Simulation summary

Task: estimate the DFT-HSE06 result for Zn2Mo3O8 [P6_3mc, No. 186] (on the r2SCAN+U structure).
Answer: calculated smallest direct gap 2.92 eV
Measurements on it find a smallest direct gap of 1.9 eV (single crystal, photoelectrochemical photocurrent spectrum).

Q: What does BLYP give for KFeO2 [Pbca, No. 61]?
A: The heat of formation is -1.69 eV/atom.
In experiments on it, the formation enthalpy is -691 kJ/mol (298 K, thermochemical tables).

Task: estimate the r2SCAN+rVV10 result for Ba3Dy2P4S16 [Pbcn, No. 60].
Answer: V/N 24.6 Å3/atom
Experimentally, it has a volume of 24.72 Å³/atom (293 K, diffraction).

Q: What does DFT-PBEsol give for Ru?
A: The incompressibility is 349 GPa.
As measured, it has a bulk modulus of 348 GPa (hcp, powder, 300 K, diamond-anvil cell x-ray diffraction).

Task: estimate the B3LYP result for Cr2O3 [R-3c, No. 167].
Answer: static dielectric constant 11.1
Experimentally, it has a static permittivity of 11.9.

Task: estimate the vdW-DF3-opt2 result for Zr5Sn3 [P63/mcm].
Answer: V/N 22.4 Å3/atom

Task: estimate the rev-vdW-DF2 result for Zr2SnC MAX phase.
Answer: elastic modulus C33 241 GPa, elastic modulus C44 95.1 GPa and elastic modulus C66 82.8 GPa

Task: estimate the revTPSS result for monticellite (CaMgSiO4) [Pnma, No. 62].
Answer: effective isotropic shear modulus μ 55.8 GPa, orientation-averaged Young's modulus 142 GPa, ν (polycrystalline) 0.273, elastic modulus C11 148 GPa, elastic modulus C12 74.3 GPa and elastic modulus C13 57.9 GPa
Experimentally, it has a shear modulus of 55.2 GPa (monticellite (olivine), single crystal, 298 K, isotropic average).

Task: estimate the HSE06 with spin-orbit coupling result for KF [Fm-3m, No. 225] (on the r2SCAN structure).
Answer: calculated smallest direct gap 8.24 eV
In the lab, it shows a band gap of 10.7 eV (rocksalt).

Q: What does rVV10 give for GaN?
A: The heat of formation is -0.49 eV/atom.
Experiment gives it a formation enthalpy of -37.7 kcal/mol (N2 equilibrium pressure).

Q: What does HSE06+D3 give for SbF3 [Ama2, No. 40]?
A: The calculated smallest direct gap is 6.29 eV.

Q: What does DFT-r2SCAN give for dolomite CaMg(CO3)2?
A: The static dielectric constant is 7.5.
When CaMg(CO3)2 (R-3) is measured, the static permittivity is 6.8 (dolomite, mean value for natural mineral).

Task: estimate the revPBE result for MoF5 [C2/m] (remark: it relaxed far from the starting structure).
Answer: magnetization M 0.00 μB/atom

Q: What does rVV10 give for KZn4(BO3)3 [P2/c, No. 13]?
A: The calculated smallest direct gap is 2.58 eV.

Task: estimate the PBE0 result for tetragonal zircon BiVO4 [I41/amd].
Answer: V/N 14.3 Å3/atom
In the lab, BiVO4 (I41/amd) shows a volume of 14.63 Å³/atom (diffraction).

Q: What does DFT-r2SCAN give for sylvanite AgAuTe4?
A: The heat of formation is -0.09 eV/atom.